Simulation summary

compound, space group, case, functional, remark, result, experiment
CsYHgSe3, "Cmcm, No. 63", -, HSEsol, -, "calculated smallest direct band-gap energy E_g,dir 2.31 eV", "band gap 2.54 eV (single crystal, (001) face, single-crystal optical absorption)"
SbSeI, Pnma, -, r2SCAN+D4, -, highest phonon frequency as q → 0 including the nonanalytic term 224 cm⁻¹, -
D022 TiAl3, "I4/mmm, No. 139", -, vdW-DF3-opt2, -, formation enthalpy -0.40 eV/atom, formation enthalpy -142.3 kJ/mol (γ)
chalcopyrite CdGeP2, I-42d, -, revPBE, -, unit cell dimension a 5.849 Å; length of lattice vector c 11.039 Å, "a = 5.768 Å (chalcopyrite, 298 K)"
neodymium orthoferrite (NdFeO3), -, -, r2SCAN meta-GGA, 4f moments left out, μ_spin(Fe) 3.80 μB, "ordered moment 4.57 μB (for Fe, 43 K, neutron powder diffraction)"
KEuPSe4, "P21/m, No. 11", lattice parameters and atomic positions from r2SCAN+rVV10, r2SCANh, -, "calculated smallest direct band-gap energy E_g,dir 0.94 eV", optical gap 1.88 eV (at an unstated temperature)
Tl2O3, "Ia-3, No. 206", -, "r2SCAN+rVV10, corrected for spin-orbit coupling", -, formation enthalpy -0.81 eV/atom, formation enthalpy -93.3 kcal/mol (298 K)
bütschliite K2Ca(CO3)2, -, -, vdW-DF2, -, unit cell dimension a 5.463 Å; length of lattice vector c 18.322 Å, "a = 5.38, c = 18.12 Å (bütschliite)"
Li2MoO3(TeO3), "P21/c, No. 14", -, SCAN, -, unit cell dimension a 5.366 Å; cell length b 13.009 Å; length of lattice vector c 8.418 Å; angle between the a and c axes 124.56 degrees, -
orthorhombic LaGaO3, -, -, GGA-PBEsol, -, electronic dielectric constant 5.08, -
LaPdBi, "F-43m, No. 216", -, PBE0, -, elastic constant C33 136 GPa; elastic constant C44 33.9 GPa; elastic constant C66 33.9 GPa, -
YNiGe3, "Cmmm, No. 65", -, r2SCAN+D4, -, unit cell dimension a 4.059 Å; cell length b 21.435 Å; length of lattice vector c 4.066 Å, "a = 4.06, b = 21.529, c = 4.063 Å (SmNiGe3-type orthorhombic, powder XRD, on the paper's own axes)"
hexagonal Ti5Si3, -, -, HSE06+D3, -, elastic constant C33 353 GPa; elastic constant C44 125 GPa; elastic constant C66 112 GPa, "C33 268 GPa (hexagonal Ti5Si3, 298 K), C44 93 GPa (hexagonal Ti5Si3, 298 K), C66 89.3 GPa (single crystal, rectangular parallelepiped resonance)"
EuZn2P2, "P-3m1, No. 164", -, r2SCAN+rVV10, -, formation enthalpy -0.87 eV/atom, -
cubic spinel CdCr2O4, -, -, optB88-vdW, without LO-TO splitting, highest optical phonon frequency at Γ 657 cm⁻¹, "highest zone-centre phonon 647 cm⁻¹ (cubic spinel, single crystal, 290 K, Raman scattering)"
Lu5Ge3, "P63/mcm, No. 193", -, optB86b-vdW, -, formation enthalpy -0.81 eV/atom, formation enthalpy -744.8 kJ/mol (298.15 K)
tremolite (Ca2Mg5Si8O22(OH)2), -, -, HSE06+D3, -, formation enthalpy -2.93 eV/atom, "formation enthalpy -12359 kJ/mol (tremolite, 298 K)"
celestite (SrSO4), -, -, MS2, -, unit cell dimension a 8.367 Å; cell length b 5.348 Å; length of lattice vector c 6.878 Å, "a = 8.354, b = 5.346, c = 6.867 Å (single crystal, single-crystal X-ray diffraction, on the paper's own axes)"
sillenite Bi12GeO20, -, -, "HSE06, corrected for spin-orbit coupling", -, formation enthalpy -1.03 eV/atom, -
MoPt, Pmma, -, r2SCAN+rVV10, -, cohesive energy 6.42 eV/atom, -
Co3O4, "Fd-3m, No. 227", -, "PET-OMat, harmonic, on a structure that the potential relaxed and DFT didn't", without LO-TO splitting, highest optical phonon frequency at Γ 684 cm⁻¹, "highest zone-centre phonon 691 cm⁻¹ (normal cubic spinel, Raman)"
NaB15, "Imma, No. 74", -, HSEsol, -, calculated bandgap 0.44 eV, -
GaSb, -, -, "PET-MAD, harmonic, on a structure that the potential relaxed and DFT didn't", without LO-TO splitting, highest optical phonon frequency at Γ 221 cm⁻¹, "highest zone-centre phonon 225.6 cm⁻¹ (zinc blende, Raman scattering)"
CaZn2, "Imma, No. 74", -, r2SCANh, -, shear modulus (isotropic average) 27.8 GPa; polycrystalline elastic modulus E 70.0 GPa; isotropic Poisson ratio ν 0.261; elastic constant C11 119 GPa; elastic constant C12 12.5 GPa; elastic constant C13 33.1 GPa, -
pyrite-type ZnS2, -, -, rev-vdW-DF2, -, formation enthalpy -0.46 eV/atom, -
B4C, "Cm, No. 8", -, r2SCAN meta-GGA, -, B_0 246 GPa, "B4C (rhombohedral boron carbide, R-3m): bulk modulus 233.3 GPa (ceramic, 300 K, resonant ultrasound spectroscopy)"
CeRh3, "Pm-3m, No. 221", -, RPBE, -, formation enthalpy -0.62 eV/atom, -
VCl3, "R-3, No. 148", -, r2SCAN meta-GGA, -, μ_spin(V) 1.74 μB, -
YCu2, Imma, -, r2SCAN+D4, -, V/N 17.4 Å3/atom, volume 18.07 Å³/atom (diffraction)
Li2GeO3, "Cmc21, No. 36", -, PBE0, the highest of several in any direction, ν_LO(Γ) 913 cm⁻¹, -
BaZnP2O7, "P-1, No. 2", -, r2SCAN+rVV10, -, formation enthalpy -2.67 eV/atom, -
Ru3Sn7, Im-3m, -, vdW-DF2, -, V/N 23.6 Å3/atom, "volume 20.46 Å³/atom (293 K, diffraction)"